Computed values

| Formula | Space group | System | Theory | Remark | Result | experimental value |
|---|---|---|---|---|---|---|
| SbS2 | C2/c | - | PBEsol | - | V/N 23.2 Å^3/atom | - |
| cubic SrTiO₃ | - | uniaxial strain ∥ [111]: -1.6% | PBEsol | without LO-TO splitting | highest-frequency Γ mode without LO–TO splitting 548 cm^-1 | unstrained SrTiO3 (cubic perovskite, Pm-3m): highest zone-centre phonon = 546 cm⁻¹ (earlier experimental reports) |
| MgZnTe2 | P3m1 | - | SevenNet-0 (machine-learned potential) | - | formation energy -0.69 eV atom⁻¹ | - |
| rhombohedral Li₄Rh₂HgSi | R3m, no. 160 | - | LDA | - | V/N 13.0 Å^3/atom | - |
| tetragonal La₂FeScO₆ | P4/mmm, no. 123 | - | PBE | - | density of states N(E) averaged over approximately E_F ± 0.2 eV 0.430 states/eV per atom; spin polarization near E_F -77.30 % | - |
| tetragonal RbLaSn₂S₆ | P4/mmm, no. 123 | - | SevenNet-l3i5 (machine-learned potential) | - | lowest ω_opt(Γ) (< 0 if imaginary) -37.56 cm^-1 | - |
| orthorhombic WTi₂VO₈ | Pmmm, no. 47 | - | PBEsol | - | density of states N(E) averaged over approximately E_F ± 0.4 eV 0.497 states/eV per atom; spin polarization near E_F 51.04 %; max. atomic spin moment m_s 1.028 μ_B | - |
| Sr3Hf2SnO9 | P4/mmm | - | RPBE | - | calculated band-gap energy 2.67 eV | - |
| cubic MgCr₂O₄ | Fd3̄m, no. 227 | uniaxial strain ∥ [111]: -1.6% | PBEsol | not the ground state | lattice constant a 8.311 Å; crystal density 4.451 g/cm3; average nearest-neighbour interatomic distance 1.972 Å; shortest Mg–neighbor distance in the first coordination shell 1.959 Å; maximum first-shell Mg–neighbour separation r_max 1.973 Å; strain averaged over the two transverse directions 0.458 % | unstrained MgCr2O4 (cubic spinel, Fd-3m): a = 8.335 Å (300 K, synchrotron X-ray powder diffraction); unstrained MgCr2O4 (magnesiochromite, Fd-3m): density = 4.2 g/cm³ (specific gravity of mineral) |
| MoSSe | - | 2D form | HSE06@PBE | doubtful | ionization potential (IP) 5.39 eV | - |
| monoclinic HfSnSe₂Te₂ | Pm, no. 6 | (100)-plane biaxial strain: +2.4% | r2SCAN+rVV10 | - | V/N 30.3 Å^3/atom | - |
| monoclinic As₂Te₃ | C2/m, no. 12 | uniaxial strain ∥ [100]: +0.8% | PBE+D3(BJ) | - | strain-induced change in total energy 0.262 meV per atom; tension-positive uniaxial stress 0.376 GPa | - |
| orthorhombic AuCuZn₂Si₂ | F222, no. 22 | - | vdW-DF | - | density of states N(E) averaged over approximately E_F ± 0.2 eV 0.332 states/eV per atom | - |
| hexagonal CsCdBr₃ | P6₃/mmc, no. 194 | - | PET-OMat-S (machine-learned potential) | - | V/N 37.6 Å^3/atom | CsCdBr3 (P63mc): volume = 34.87 Å³/atom (293 K, diffraction) |
| GeSc₂SeTe₃ | - | 2D form | MS2 | doubtful | conduction band minimum below the vacuum level 4.74 eV | - |
| L10 CoPd | - | - | r²SCAN | - | net magnetization 1.19 μ_B/atom | CoPd (alloy, Fm-3m): saturation moment per atom = 1.165 μB (magnetic induction) |
| B2 KCl | Pm-3m | on the lattice of TlCl | PW91+SOC | - | calculated minimum direct energy gap 4.980 eV | unstrained KCl (Fm-3m): band gap = 8.5 eV |
| TaNbAsP | Imm2 | -2% biaxial strain in the (001) plane | PBE | - | V/N 16.4 Å^3/atom | - |
| tetragonal InPS₄ | I4̄, no. 82 | (001)-plane biaxial strain: -1% | LDA | - | V/N 22.3 Å^3/atom | unstrained InPS4 (I-4): volume = 23.87 Å³/atom (diffraction) |
| hexagonal Pt₆GeSi₂ | P6̄2m, no. 189 | (0001)-plane biaxial strain: -1% | PBE | - | density of states N(E) averaged over approximately E_F ± 0.2 eV 0.233 states/eV per atom; ⟨σ_∥⟩ (tension positive) -1.049 GPa | - |
| orthorhombic NbVN₂ | Pmm2, no. 25 | uniaxial strain ∥ [100]: -1% | MACE-MPA-0 (machine-learned potential) | - | strain-induced change in total energy 1.293 meV per atom; tension-positive uniaxial stress -4.252 GPa | - |
| rhombohedral MnHfO₃ | R3c, no. 161 | - | PBE | - | lattice constant a 5.384 Å; lattice constant c 14.47 Å; crystal density 7.718 g/cm3; average nearest-neighbour interatomic distance 2.064 Å | - |
| orthorhombic tridymite (SiO₂) | C222₁, no. 20 | (001)-plane biaxial strain: +2% | Tersoff (force field) | - | strain-induced change in total energy 5.524 meV per atom; ⟨σ_∥⟩ (tension positive) 2.817 GPa | - |
| MgZn3O4 | P3m1 | -1.6% uniaxial strain along [1-100] | WC | - | calculated minimum direct energy gap 1.310 eV | Mg0.25Zn0.75O (alloy, wurtzite, P63mc): band gap = 3.8 eV (film, 300 K, optical absorption) |